DFT results

## Cd3HgSTe3 (space group #6)
DFT-PBEsol results
minimum optical phonon frequency ω_min at the Γ point (imaginary modes negative): 23.64 cm⁻¹

## CSiO4 (space group I41md), -1.2% uniaxial strain along [110]
HSE06@PBE results
calculated minimum direct band gap: 7.129 eV

## PtPdVSi (space group #26)
DFT-PBEsol results
volume per atom: 14.1 A^3/atom

## WTiSSe3 (space group #156), +3% biaxial strain in the (0001) plane, other dimensions held
PBE+D3(BJ) results
average distance from each atom to its closest neighbor: 2.526 angstrom
min. W–1NN distance: 2.457 angstrom
maximum first-shell W–neighbour separation r_max: 2.576 angstrom

## simple cubic Sb
DFT-PBE results
density: 6.780 g cm⁻³
average distance from each atom to its closest neighbor: 3.101 angstrom
cell parameter a: 3.101 angstrom
avg. NN distance at the Sb site (6 neighbors): 3.101 angstrom
observed: a = 3.16 Å (diffraction); Sb (α, R-3m): density = 6.68 g/cm³

## HfZrN2Br2, isolated sheet
DFT (LDA) results
reciprocal of the direction-averaged inverse hole effective mass: 1.363 m_e

## SrCo2O3 (space group #65), -1.6% biaxial strain in the (010) plane
DFT-PBE results
maximum first-shell Co–neighbour separation r_max: 1.893 angstrom
perpendicular strain ε_⊥ along the (010) normal: 1.140 %

## goethite (HFeO2)
PBE0 results
calculated minimum direct band gap: 4.183 eV
maximum spin magnetic moment on a single atom: 3.912 μ_B
observed: ordered moment = 3.8 μB (powder, for Fe, quoted from Bocquet and Kennedy)